Calculated properties

formula & space group & method & volume [Å³ per atom] & lab value \\
\hline
indium monosulfide & C2/m, no. 12 & r2SCAN+rVV10 & 24 & InS (Pnnm): volume = 23.29 Å³/atom (diffraction) \\
TbPd2P2 & P-3m1 & DFT (r2SCAN) & 18 & - \\
Y3ThC4Cl4 & Cm, no. 8 & r2SCAN+rVV10 & 20 & - \\
Mg2Hg2Al & P3, no. 143 & DFT (r2SCAN) & 20 & - \\